We ran r²SCAN+U on the (31-1) surface of Ba4Mn3Th(PO4)8 (C2/m) (remark: perhaps lowered by a distortion) and found that its surface energy is 0.69 J/m2. We ran HSE06 on Ba2ZrNbO6 (P-6m2) and found that its calculated least direct gap is 2.32 eV. When monoclinic MnO6Se2 (P2_1/c) is calculated with HSE06 (remark: the magnetic order is undecided), the largest atomic moment is 2.59 μB and the magnetisation is 0.00 T. We ran r2SCAN on orthorhombic Li5N4NbZn (Pmmn) and found that its energy of formation is -0.85 eV/atom. We ran r²SCAN+rVV10 on cubic AgK2SbTe3 (P2_13) and found that its bulk modulus is 18 GPa. We ran HSE06 on orthorhombic O48SnSr15Ti16 (Fmm2) and found that its energy of formation is -3.21 eV/atom. When Ca3O6W (P21/c) is measured, the band gap is 3.6 eV (powder, diffuse reflectance). When rhombohedral Ca3O6W (R3) is calculated with HSE06, the calculated band gap is 5.10 eV. We ran r2SCAN on triclinic NNaS25Ta4Ti9 (P1) and found that its volume is 22.1 Å³/atom. We ran r2SCAN on the hexagonal AlCu3Ho3Si2 (10-10) surface (P-62m) and found that its surface energy is 1.54 J/m2. When CsNaMnAs2O6 (P21/c) is calculated with r²SCAN+U, the density is 3.72 g/cm³ and the energy above competing phases is 54 meV/atom. When the cubic AlFeRuTa (110) surface (F-43m) (no spin) is calculated with r2SCAN, the work function is 4.61 eV. We ran r²SCAN+rVV10 on monoclinic Au3LiO15Sr10 (Cm) and found that its volume is 15.5 Å³/atom. When the orthorhombic In2PdY (010) surface (Cmcm) is calculated with r2SCAN (remark: on (010), nearest to In and Y), the energy of CH4's fragments side by side in r2SCAN is 0.59 eV. We ran r2SCAN on tetragonal Pt6SnTe (I4mm) and found that its energy of formation is -0.20 eV/atom. When KPbBiTeO6 (P1) is calculated with r2SCAN, the bulk modulus is 51 GPa. We ran r²SCAN, against HSE06's band edges on hydrogen in an interstitial position in triclinic BiK3O (P1) and found that its defect's donor level, below the conduction-band bottom is 0.55 eV, its defect's acceptor level, above the valence-band top is 0.58 eV, its defect's deepest level, from the nearer band edge is 0.55 eV and its formation energy of interstitial H⁺ at the valence-band top is 0.21 eV. We ran r2SCAN on monoclinic Ge2Ir2PbSn3 (P2_1/c) and found that its net moment is 0.00 μB/atom. When Sn2WO5 (Cmcm) is calculated with PBEsol, the energy of formation is -1.67 eV/atom. When hexagonal Co5Ni2SbSn6 (P6/mmm) is calculated with r2SCAN, the density is 8.76 g/cm³, the energy above competing phases is 74 meV/atom, the cohesive energy is 3.93 eV/atom and the states at Fermi level is 0.41 per eV per atom. We ran r2SCAN on trigonal Tc3TiV2 (P-3m1) and found that its shear modulus is 109 GPa and its Young's modulus is 286 GPa. We ran the study of doping limits (r²SCAN+rVV10, against HSE06's band edges) on rhombohedral La4RbS2Sb3 (R3m) and found that its n-type doping limit below the conduction-band bottom is -0.73 eV. When hexagonal Co9Ge2Zn (P6_3/mmc) is calculated with r2SCAN, the volume is 11.4 Å³/atom. When hexagonal Be3O4Pb (P-62c) is calculated with HSE06, the calculated least direct gap is 4.48 eV. When tetragonal Nb5Sn4 (I4/m) is calculated with LDA, the volume is 19.8 Å³/atom. When orthorhombic As7MoRe2 (Fmm2) is calculated with r²SCAN+rVV10, the density is 9.77 g/cm³, the energy above competing phases is -55 meV/atom and the cohesive energy is 4.56 eV/atom. When hexagonal KN2Re (P6_3/mmc) is calculated with r2SCAN, the net moment is 0.00 μB/atom. When trigonal F20Li2Mo3 (P-3) is calculated with r²SCAN+U+rVV10, the energy of formation is -2.62 eV/atom. We ran r2SCAN on hexagonal LaN3Y2 (P6_1) and found that its bulk modulus is 119 GPa. Experiment gives Ga2O3 (Pna21) a smallest direct gap of 4.9 eV (ε (κ)) and a band gap of 4.9 eV (κ). Experiment gives Ga2O3 (α, R-3c) a density of 6.44 g/cm³ (X-ray density). When κ-Ga2O3 (Pna21) is calculated with HSE06, the calculated least direct gap is 4.29 eV, the calculated band gap with spin-orbit coupling is 4.28 eV, the density is 6.12 g/cm³ and the energy above competing phases is 21 meV/atom. When the monoclinic HfMgNb6O11 (100) surface (P2_1/m) is calculated with r2SCAN, the ionization energy is 4.89 eV. When YSc2AlO6 (Cmc21) is calculated with r2SCAN, the calculated band gap is 4.79 eV. We ran HSE06 on tetragonal Cd2CuGaTe4 (I-42m) and found that its calculated least direct gap is 1.33 eV and its calculated band gap with spin-orbit coupling is 1.06 eV.